Calculated properties

We ran r2SCAN+rVV10 on BaMg2Bi2 in P-3m1, trigonal and found that its calculated VBM–CBM gap is 1.06 eV.

We ran VASP (PBE, half hole) on the F–Si–Si–H surface dimer under −1% strain and found that its Si 2p XPS shift of the left-hand atom is 1.11 eV and its Si 2p core-level shift of the right atom is 0.22 eV.

When sodium carbonate (Na2CO3) in C2/m, monoclinic is calculated with r2SCAN+rVV10, the magnetization M is 0.00 μB/atom.

We ran DFT (PBE) on La3Al2Ge2 in Immm, orthorhombic and found that its formation energy per atom is -0.71 eV/atom.

We ran DFT (PBEsol) on Ga2In2As3P at −2% strain and found that its energy above the parent binary compounds is 36.4 meV/atom.

We ran DFT (PBEsol) on 9 µm of 2H-C, doped to 2e15 cm⁻³ and found that its energy above the parent binary compounds is 22.8 meV/atom.

We ran DFT (r2SCAN) on RbLuO2 in R-3m and found that its calculated VBM–CBM gap is 3.83 eV.

We ran r2SCAN+rVV10 on YSiCl in Cmcm, orthorhombic and found that its formation energy per atom is -1.48 eV/atom.

When Ga-doped Ge (10^15.1 cm⁻³) grown at 600 °C is calculated with VASP (PBEsol) (remark: in holes, at the solubility limit), the base-10 logarithm of the doping limit per cm³ is 20.76.

When BaSi2O5 (Pnma) is measured, the formation enthalpy is -2553 kJ/mol, or -3.307 eV/atom (298 K, calorimetry). We ran DFT (r2SCAN) on BaSi2O5 in Pmn21 and found that its formation energy per atom is -3.17 eV/atom.

As measured, UIn3 (Pm-3m) has a volume of 24.35 Å³/atom (diffraction). When AuCu3-type UIn3 is calculated with DFT (r2SCAN), the atomic volume is 24.8 Å³ per atom.

When the (11-20) surface of K2W3P3 in P-6m2 is calculated with DFT (PBE), the surface energy σ is 0.44 J m⁻².